| crystal | symmetry | case | theory | remark | result | experimental value |
|---|---|---|---|---|---|---|
| orthorhombic Ti3Zn2Ga intermetallic | Cmmm, no. 65 | - | MACE-MPA-0 (machine-learned potential) | - | lowest optical phonon at the zone centre (negative if imaginary) 126.4 cm⁻¹ | - |
| monoclinic Ag2Au2Al intermetallic | C2/m, no. 12 | - | HISS | - | density of states within about 0.4 eV of the Fermi level 0.207 states/eV per atom | - |
| tetragonal indium gallium phosphide In4GaP5 | I-4, no. 82 | [100] axis strained uniaxially by -4.5% | N12-SX | - | calculated band gap 1.67 eV | unstrained Ga0.2In0.8P (alloy, F-43m): band gap 1.54 eV (single crystal, 300 K, direct, absorption) |
| tetragonal magnesium rhodium platinum boride MgRh2PtB | P4/mmm, no. 123 | - | DFT-PBEsol | - | volume 13.6 Å³/atom | - |
| trigonal aluminum scandium indium nitride AlSc4InN6 | P3m1, no. 156 | - | DFT (r2SCAN) | - | lowest optical phonon at the zone centre (negative if imaginary) 91.56 cm⁻¹; mean lattice thermal conductivity at 300 K 9.024 W/(m K); lattice thermal conductivity across the c axis at 300 K 9.998 W/(m K); mean lattice thermal conductivity at 300 K with a single isotope of each element 9.029 W/(m K) | - |
| In2S | Cmcm | - | DFT-PBEsol | - | density of states within about 0.2 eV of the Fermi level 0.246 states/eV per atom | - |
| trigonal manganese aluminum silicide Mn2AlSi2 | P-3m1, no. 164 | - | DFT (r2SCAN) | not the ground state | lowest optical phonon at the zone centre (negative if imaginary) 88.47 cm⁻¹ | - |
| orthorhombic lead cadmium tin selenide PbCdSn2Se4 | Pmmm, no. 47 | strained +2.25% in shear between [100] and [010] | SevenNet-0 (machine-learned potential) | - | lowest optical phonon at the zone centre (negative if imaginary) -57.33 cm⁻¹ | - |
| wurtzite CdSe | P63mc | +2% biaxial strain in the (10-10) plane | PBEsol+D3 | - | volume 27.5 Å³/atom | unstrained CdSe (P63mc): volume 28.05 Å³/atom (diffraction) |
| tetragonal gold gallium selenide AuGaSe2 | P4_2/m, no. 84 | biaxially strained by -1% in the (110) plane | DFT-PBEsol | - | lowest optical phonon at the zone centre (negative if imaginary) 41.48 cm⁻¹ | - |
| rhombohedral Hf3S2SeTe3 | R3, no. 146 | - | rev-vdW-DF2 | - | volume 26.9 Å³/atom | - |
| monoclinic ZrKAsO5 | C2/c, no. 15 | - | SevenNet-l3i5 (machine-learned potential) | - | volume 15.3 Å³/atom | - |
| monoclinic lithium niobium fluoride LiNbF6 | C2/m, no. 12 | - | PET-MAD-S 1.6 (machine-learned potential) | - | formation energy -3.39 eV/atom | - |
| C54 TiSi2 | Fddd, no. 70 | +2.4% strain along the [100] axis, no transverse cell relaxation | MACE-MPA-0 (machine-learned potential) | - | lowest optical phonon at the zone centre (negative if imaginary) 176.5 cm⁻¹ | - |
| MoPt2Au2 | P-3m1 | +2% uniaxial strain along [1-100], other dimensions held | EAM (force field) | without LO-TO splitting | highest zone-center phonon frequency 184 cm-1 | - |
| cubic Pt | Fm-3m, no. 225 | biaxially strained by +0.5% in the (110) plane | DFT (r2SCAN) | - | density 21.11 g/cm³; mean distance to the nearest neighbour 2.768 Å; shortest distance from Pt to its first shell of neighbours 2.768 Å; longest distance from Pt to its first shell of neighbours 2.800 Å; strain normal to the (110) plane -0.633 % | unstrained Pt (cubic, Fm-3m): density 21.4 g/cm³ |